Computed values

SrCa5O6 (C2/m) was studied in DFT-PBEsol, where its static dielectric constant ε0 equals 17.4.

Hg2SeTe (P3m1) (+2.25% uniaxial strain along [1-100], other dimensions held) was studied in rev-vdW-DF2, where its energy relative to the unstrained structure equals 2.589 meV/atom and its uniaxial stress (tension positive) equals 1.138 GPa.

Within DFT-r2SCAN, TaAgCu2 (P4/mmm) is found to have a density of 11.81 g cm⁻³, a mean nearest-neighbour (NN) spacing of 2.714 Å, a lattice parameter a of 2.805 Å, a cell parameter along the c axis of 7.432 Å and a mean distance d_avg of the 12 nearest atoms from the Cu site of 2.747 Å.

Within DFT-PBEsol, ordered In0.2Al0.8As0.2Sb0.8 (R3m) is found to have a lowest optical-branch frequency at the BZ center (negative for an imaginary mode) of 29.84 cm-1.

When HgSe (F-43m) is measured, the volume is 27.98 Å³/atom (diffraction). Within Stillinger-Weber (force field), HgSe (mercury selenide) (P42/mnm) is found to have a volume per atom of 30.3 A^3/atom.

WHfTiO6 (P1) was studied in DFT-HSE06, where its energy of mixing ΔE_mix (reference states: WTi2O6 and WHf2O6, both in space group C2) equals -1.580 meV/atom.

Ca2AgCd (Fm-3m) was studied in SevenNet-0 (machine-learned potential), where its B0 equals 34 GPa.

ordered SnS0.5Se0.5Te (P3m1) (+2% biaxial strain in the (0001) plane) was studied in r2SCAN+D3(BJ), where its volume per atom equals 28.4 A^3/atom.

Ba2TiMnSe6 (P-3m1) (+0.75% biaxial strain in the (0001) plane) was studied in DFT-PBEsol (remark: not the ground state), where its D(E) averaged from about 0.2 eV below to about 0.2 eV above EF equals 0.335 states/eV per atom, its DOS spin polarization near EF equals -7.08 %, its largest local spin magnetic moment μ_spin equals 2.689 Bohr magnetons, its energy relative to the unstrained structure equals 0.768 meV/atom and its mean in-plane stress σ∥ (positive = tensile) equals 0.666 GPa.

Within DFT-HSE06, Au3Zn (P-6m2) is found to have a D(E) averaged from about 0.2 eV below to about 0.2 eV above EF of 0.235 states/eV per atom and a mean Fermi velocity ⟨vF⟩ of 12.29 10⁵ m/s.

Within DFT-PBEsol, Sc2Zr2FeRuCo2 (I4mm) is found to have a lowest optical-branch frequency at the BZ center (negative for an imaginary mode) of 117.7 cm-1.

Within HISS, Pb4MgS5 (R-3m) is found to have a calculated minimum direct energy gap of 1.246 eV.

Ta4AlSi (I422) was studied in DFT-PBEsol, where its volume per atom equals 16.3 A^3/atom.

half-Heusler ScPdSb was studied in DFT-PBEsol, where its volume per atom equals 20.8 A^3/atom.

Ta2CoIr3 (R-3m) was studied in DFT-HSE06 (remark: doubtful: the cells may be in different spin or electronic states, so their differences needn't come from the stated change; without LO-TO splitting), where its highest Γ-point phonon frequency equals 319 cm-1.

Within DFT-HSE06, Mg2CdPt3Zn2 (Immm) is found to have a volume per atom of 15.7 A^3/atom.

Within TM, NbMoPd (P4/nmm) (+2% biaxial strain in the (001) plane, other dimensions held) is found to have a D(E) averaged from about 0.2 eV below to about 0.2 eV above EF of 0.704 states/eV per atom, an energy relative to the unstrained structure of 18.66 meV/atom and a mean in-plane stress σ∥ (positive = tensile) of 9.439 GPa.

Cs2AuBr (Fm-3m) was studied in DFT-PBEsol, where its enthalpy of formation equals -1.02 eV per atom.

Within DFT-HSE06, Cu2GeSTe2 (Imm2) (+1.5% uniaxial strain along [001]) is found to have a calculated energy band gap of 0.00 eV.

Within DFT (LDA), RbTaSI2Cl2 (C2) (remark: doubtful) is found to have a hole eff. mass (directional harmonic avg.) of 1.515 m_e.

Measurements on AuSn4 (Ccce) find a = 6.547, b = 11.757, c = 6.496 Å (X-ray diffraction, on the paper's own axes). Measurements on unstrained AuSn4 (η, PtSn4 type, Aea2) find a density of 9.2 g/cm³. eta-AuSn4 (Ccce) (-0.8% uniaxial strain along [001]) was studied in DFT-r2SCAN, where its lattice parameter a equals 6.504 Å, its b equals 12.07 Å, its cell parameter along the c axis equals 6.480 Å, its density equals 8.774 g cm⁻³, its mean nearest-neighbour (NN) spacing equals 2.890 Å and its minimum distance from Au to its nearest neighbors equals 2.890 Å.

ordered MgSnP1.5As0.5 (C2) (+1.5% biaxial strain in the (001) plane) was studied in DFT-HSE06, where its lowest optical-branch frequency at the BZ center (negative for an imaginary mode) equals 85.35 cm-1.

Within HSE06+BSE, Sr2Zr3O8 (C2/m) is found to have a lowest direct exciton binding energy of 0.939 eV, an E_opt (first bright exciton) of 4.863 eV and a RI at 589 nm (incl. excitons) of 2.034.

Experiment gives CsO (Immm) a volume of 26.11 Å³/atom (diffraction). CsO (cesium peroxide) (Cmce) was studied in DFT-PBEsol, where its volume per atom equals 25.2 A^3/atom.